First-principles data

Task: estimate the PET-OMat-S (machine-learned potential) result for ScTi₃Sb₂P₂ (P3m1, trigonal).
Answer: Voigt–Reuss–Hill shear modulus 59.87 GPa, VRH-averaged elastic modulus E 150.6 GPa, C11 157.3 GPa, C12 64.96 GPa, C13 79.99 GPa and C33 170.6 GPa

Task: estimate the MACE-MPA-0 (machine-learned potential) result for KNaAu₂Te₂ (P3̄m1, trigonal).
Answer: Voigt–Reuss–Hill shear modulus 10.48 GPa, VRH-averaged elastic modulus E 28.09 GPa, C11 81.25 GPa, C12 49.38 GPa, C13 7.93 GPa and C33 28.02 GPa

Task: estimate the r2SCAN meta-GGA result for TiSi₂C₃ (P3m1, trigonal).
Answer: unit-cell edge length a 3.147 Å, unit-cell parameter c 7.868 Å, mass per unit volume 3.448 g/cm3, mean nearest-neighbour (NN) spacing 1.912 Å, shortest C nearest-neighbour distance 1.880 Å and d_max from C to its first coordination shell 2.082 Å

Task: estimate the MACE-MPA-0 (machine-learned potential) result for Ni₃PdIn₈ (Pm3̄m, cubic).
Answer: volume per atom 20.9 A^3/atom

Task: estimate the DD-r²SCANH result for CaMg₅P₄ (P3̄m1, trigonal) (biaxial ε_∥ = +2.4%, (0001) plane).
Answer: theoretical direct gap E_g,dir 2.891 eV

Q: What does r2SCAN meta-GGA give for MnIrCoGe (F4̄3m, cubic) (at a pressure of 6 GPa) (remark: without LO-TO splitting)?
A: The ω_max(Γ) is 269 cm⁻¹.

Q: What does r2SCAN meta-GGA give for PbGe₄S₂Se₃ (R3m, rhombohedral)?
A: The formation energy is -0.26 eV per atom.

Task: estimate the optB86b-vdW result for fluorite-type PtSn₂.
Answer: volume per atom 23.0 A^3/atom
When PtSn2 (Fm-3m) is measured, the volume is 22.19 Å³/atom (diffraction).

Q: What does DFT-LDA give for GaAl₂N₃ (P3̄m1, trigonal) (under uniaxial strain of -1% in the [112̄0] direction)?
A: The ΔE vs. the undeformed cell is 1.459 meV per atom and the uniaxial stress σ (positive in tension) is -5.392 GPa.

Task: estimate the DFT (PBEsol) result for Ca₂MgTeO₆ (C2/m, monoclinic).
Answer: formation energy -2.43 eV per atom

Q: What does HSE06 hybrid DFT give for Ga4PAsSb2 (Pmm2)?
A: The theoretical bandgap energy is 0.71 eV.

Q: What does AM05 give for Ba₂Sr₃Pd (Immm, orthorhombic) (biaxial ε_∥ = -1.6%, (001) plane)?
A: The DOS within ~0.2 eV of E_F is 0.957 states/eV per atom.

Q: What does DFT (PBEsol) give for Mg₃Hg₃S₄Te₂ (P3m1, trigonal)?
A: The bulk elastic modulus is 49 GPa.

Q: What does HSE06 hybrid DFT give for SrLiN (I4mm)?
A: The theoretical bandgap energy is 1.85 eV.

Q: What does MACE-MPA-0+D3(BJ) (machine-learned potential) give for Bi₂SO₆ (Ccce, orthorhombic)?
A: The volume per atom is 13.1 A^3/atom.

Task: estimate the HSE06 hybrid DFT result for Be3Cu5S6Se2 (P3m1).
Answer: volume per atom 16.8 A^3/atom

Q: What does DFT-LDA give for HgCd₂Se₃ (Cc, monoclinic)?
A: The volume per atom is 28.1 A^3/atom.

Q: What does HSE06 hybrid DFT give for Ba₂Mg₃In (R3̄m, rhombohedral) (lattice parameters set to Ba₂Mg₃Al values) (remark: without LO-TO splitting)?
A: The ω_max(Γ) is 224 cm⁻¹.

Q: What does r2SCAN meta-GGA give for Nb2Fe (P-3m1) (at 2.5 GPa)?
A: The lowest zone-centre optic mode frequency (negative when imaginary) is 179.9 cm⁻¹.

Q: What does WC give for FeBe₃ (P4/mmm, tetragonal) (under uniaxial strain of +1.6% in the [110] direction) (remark: not the ground state)?
A: The DOS within ~0.4 eV of E_F is 0.532 states/eV per atom and the max. atomic spin moment m_s is 1.075 Bohr magnetons.

Task: estimate the PET-MAD-S 1.6 (machine-learned potential) result for Ag2HPS4 (P1).
Answer: lowest zone-centre optic mode frequency (negative when imaginary) 42.72 cm⁻¹

Task: estimate the DFT (PBEsol) result for SrCaBi₂B₂S₈ (Cm, monoclinic).
Answer: direction-averaged hole mass m_h (harmonic mean) 0.599 m_e and highest zone-center phonon frequency of the computed cell 888.5 cm⁻¹

Q: What does HSE06 hybrid DFT give for Pt3Au6ZnHg2 (Cmm2) (+2% biaxial strain in the (100) plane, other dimensions held)?
A: The DOS within ~0.4 eV of E_F is 0.256 states/eV per atom, the ΔE vs. the undeformed cell is 11.39 meV per atom and the average in-plane normal stress (+ tensile, − compressive) is 4.962 GPa.

Q: What does SCAN+rVV10 give for Au₄CuGa (Cmmm, orthorhombic) (remark: doubtful: it includes the strain energy of another functional's geometry)?
A: The formation energy is -0.11 eV per atom.

Q: What does HSE06 hybrid DFT give for Ag₅Y (P4/mmm, tetragonal)?
A: The DOS within ~0.2 eV of E_F is 0.325 states/eV per atom.

Task: estimate the MACE-MPA-0 (machine-learned potential) result for CaMg₂Ag₃ (P4/mmm, tetragonal) (remark: without LO-TO splitting).
Answer: ω_max(Γ) 200 cm⁻¹

Task: estimate the vdW-DF2 result for lead(II) chloride (PbCl₂) (P2₁/m, monoclinic) (biaxial ε_∥ = +1%, (100) plane).
Answer: lowest zone-centre optic mode frequency (negative when imaginary) 39.26 cm⁻¹

Q: What does DFT (PBEsol) give for YIn₂Sc₃O₆ (C2/m, monoclinic)?
A: The volume per atom is 15.6 A^3/atom.

Q: What does DFT (PBEsol) give for Y₂CuGa (Fm3̄m, cubic)?
A: The bulk elastic modulus is 75 GPa.

Task: estimate the r²SCAN+D3(BJ) result for YInGaAlSb₄ (Pm, monoclinic).
Answer: formation energy -0.29 eV per atom

Task: estimate the PET-OMAD-S (machine-learned potential) result for CsRbV₂N₄ (F4̄3m, cubic) (under uniaxial strain of -2% in the [110] direction) (remark: without LO-TO splitting).
Answer: ω_max(Γ) 1068 cm⁻¹

Task: estimate the r2SCAN meta-GGA result for Ba₂CdH₆ (P3̄m1, trigonal) (lattice parameters set to Ba₂MgH₆ values).
Answer: mean nearest-neighbour (NN) spacing 2.178 Å and Cd-site bond length averaged over the 6 nearest neighbours 2.016 Å